compound & space group & case & experimental value & theory & remark & result \\
\hline
PdV$_{5}$ & No. 12 & (001)-plane biaxial strain: -0.75% & - & optPBE-vdW & - & calculated band gap E$_{g}$ 0.0 eV \\
V5CN4 & R-3m & - & - & r2SCAN & - & electronic DOS in a window of about ±0.2 eV centered on the Fermi energy 0.766 states/eV per atom \\
AuAg$_{5}$La$_{4}$ & No. 38 & - & - & optPBE-vdW & - & calculated band gap E$_{g}$ 0.0 eV \\
Cs2AuBi & Cmcm & +1.5% biaxial strain in the (001) plane & - & HSE06 & - & calculated band gap E$_{g}$ 1.3 eV \\
Sr2FeAsO6 & I4/m & spins alternating (001) planes & - & r2SCAN & - & largest atomic spin magnetic moment 4.022 Bohr magnetons; median photon energy of the optical transitions 6.672 eV \\
Pd2PtAl2 & C2 & - & - & r2SCAN & - & mean atomic volume 15 Å^3/atom \\
W$_{5}$Ta$_{2}$ & No. 166 & - & - & OFR2 & - & mean atomic volume 16 Å^3/atom \\
Co$_{6}$CrY & No. 123 & - & - & LDA & doubtful & C$_{44}$ 108.8 GPa; polycrystalline Poisson's ratio ν (Hill average) 0.293; longitudinal acoustic velocity (polycrystalline average) 6.228 km/s; transverse sound velocity v$_{t}$ of the polycrystalline aggregate 3.369 km/s; θ$_{D}$ from elastic constants 498.9 K \\
SnHfPb$_{2}$O$_{6}$ & No. 225 & - & - & WC & - & calculated E$_{g}$^dir 2.520 eV \\
Ba2ZnO3 & P-3m1 & - & - & SevenNet-l3i5 (machine-learned potential) & - & formation energy per atom -1.9 eV atom⁻¹ \\
B20 PtAl & P213 & +1.5% uniaxial strain along [110], other dimensions held & unstrained PtAl (P213): band gap = 0 eV (a metal, no gap) & PBEsol & - & calculated band gap E$_{g}$ 0.0 eV \\
Ti3Pd5 & P4/mmm & +1.2% uniaxial strain along [100] & - & AM05 & - & electronic DOS in a window of about ±0.2 eV centered on the Fermi energy 0.710 states/eV per atom \\
tetragonal ZrSrO$_{3}$ & No. 140 & at a pressure of 6 GPa & - & PBEsol & doubtful & hole effective mass m$_{h}$* harmonically averaged over directions 0.770 m_0 \\
V$_{2}$ScB$_{6}$ & No. 191 & - & - & HSE12 & - & mean atomic volume 8 Å^3/atom \\
Al$_{2}$Co$_{4}$MoTa & No. 123 & (001)-plane biaxial strain: +1.5% & - & PBEsol & - & mean atomic volume 13 Å^3/atom \\
CrTi5HfN7 & R3m & - & - & PET-OMat-S (machine-learned potential) & - & formation energy per atom -1.6 eV atom⁻¹ \\
CuCo$_{9}$WNb & No. 160 & - & - & PBEsol & - & C$_{13}$ 152.1 GPa; C$_{33}$ 447.5 GPa; C$_{44}$ 95.26 GPa; largest atomic spin magnetic moment 1.300 Bohr magnetons; polycrystalline Poisson's ratio ν (Hill average) 0.311; longitudinal acoustic velocity (polycrystalline average) 6.081 km/s \\
AlNiTi$_{6}$ & No. 200 & +1% equibiaxial strain in (001), other strain components zero & - & HSE06 & - & calculated band gap E$_{g}$ 0.0 eV \\
Au$_{2}$Sr & No. 191 & - & - & HSE06 & - & electronic DOS in a window of about ±0.2 eV centered on the Fermi energy 0.272 states/eV per atom; average Fermi velocity 9.419 10⁵ m/s \\
SnSeTe & No. 12 & (100)-plane biaxial strain: -0.5% & - & PBEsol & - & unit-cell parameter a 13.18 angstrom; lattice constant b 4.039 angstrom; unit-cell parameter c 7.052 angstrom; mass per unit volume 6.584 g cm⁻³; average nearest-neighbor distance 2.845 angstrom; smallest first-neighbour distance of tellurium 2.965 angstrom \\
ZnAg$_{2}$Cl$_{4}$ & No. 40 & - & - & vdW-DF2 & - & hole effective mass m$_{h}$* harmonically averaged over directions 2.348 m_0 \\
AlPt$_{4}$Ti$_{5}$ & No. 123 & - & - & PBEsol & doubtful: the cell is unstable against strain in DFT & C$_{11}$ 176.1 GPa; C$_{12}$ 225.0 GPa; C$_{13}$ 138.3 GPa; C$_{33}$ 293.1 GPa; C$_{44}$ 67.69 GPa \\
C$_{2}$H$_{2}$N$_{4}$O$_{12}$ & No. 14 & (010)-plane biaxial strain: +1.2% & - & r2SCAN & - & calculated E$_{g}$^dir 4.563 eV \\
Pt$_{7}$Mo$_{6}$ & No. 166 & - & - & AM05 & doubtful: it includes the strain energy of another functional's geometry & formation energy per atom 0.0 eV atom⁻¹ \\